Calculated properties

| Compound | Space group | Method | Calculated electronic band gap [eV] | experimental value |
|---|---|---|---|---|
| triclinic Zr4Mo | No. 2 | r²SCAN | 0.00 | - |
| Bi2Ti2O7 | P212121 | r2SCANh | 3.58 | Bi2Ti2O7 (Fd-3m): band gap 2.9 eV (powder) |
| orthorhombic LiMgNbO4 | No. 74 | r2SCANh | 4.13 | - |
| monoclinic As2TeS2 | No. 5 | HSE06 | 1.70 | - |
| triclinic B2P2O7F2 | No. 2 | GW (G0W0 from r2SCAN) | 11.39 | - |
| rhombohedral Tl3LaS3 | No. 148 | DD-RSH-CAM with spin-orbit coupling | 2.25 | - |
| Ir3Si5 | P-4n2 | PBEsol | 0.00 | Ir3Si5 (monoclinic, P21/c): band gap 1.2 eV (300 K, indirect) |
| monoclinic LaSbS3 | No. 11 | r2SCANh | 2.50 | - |
| monoclinic In6Ga2SeS7 | No. 6 | r2SCAN+rVV10 | 1.74 | - |
| tetragonal GaN | No. 136 | HSE06 | 3.16 | GaN (wurtzite, P63mc): band gap 3.5 eV |
| orthorhombic MgIrB4 | No. 55 | HSE06 | 0.00 | - |
| orthorhombic TiGaSi | No. 63 | r²SCAN | 0.00 | - |
| orthorhombic Cs2MgTe2 | No. 36 | DD-r2SCANH with spin-orbit coupling | 2.90 | - |
| hexagonal LuCuO2 | No. 194 | an optimally tuned hybrid with spin-orbit coupling | 4.73 | - |
| monoclinic Mg3HgCd2Sb12 | No. 5 | HSE06 | 0.86 | - |
| monoclinic KBiO2 | No. 15 | r2SCAN+rVV10 | 2.02 | - |
| tetragonal Ga4GeTe4 | No. 82 | r2SCANh | 1.82 | - |
| cubic Mo6RuGe | No. 200 | r²SCAN | 0.00 | - |
| orthorhombic GaAl2As3 | No. 44 | HSE06 | 2.08 | - |
| monoclinic BaPbLa2Ga2O8 | No. 4 | HSE06 | 4.96 | - |
| tetragonal AcCoC2 | No. 76 | HSE06 | 0.58 | - |
| monoclinic ZnTiO3 | No. 12 | HSE06 | 3.68 | ZnTiO3 (R-3): band gap 3.06 eV |
| orthorhombic Cd5Zn19O24 | No. 25 | HSE06 | 1.80 | - |
| monoclinic ZnIn2TeS3 | No. 10 | G0W0 with spin-orbit coupling | 1.90 | - |
| triclinic K3As4OBr2Cl4F7 | No. 1 | HSE06 | 4.57 | - |
| tetragonal SrCa2PbTe4 | No. 123 | HSE06 | 1.71 | - |
| orthorhombic InGa2N3 | No. 36 | HSE06 | 2.02 | - |
| monoclinic SrSnS2 | No. 6 | HSE06 | 1.00 | - |
| orthorhombic TlAuGeTe3 | No. 63 | HSE06 | 0.00 | - |
| rhombohedral CaSc3O4 | No. 166 | r²SCAN | 0.00 | - |
| triclinic Li6NiSc2O7 | No. 2 | HSE06 | 4.38 | - |
| cubic pyrochlore Cd2Nb2O7 | - | HSE06 | 3.61 | - |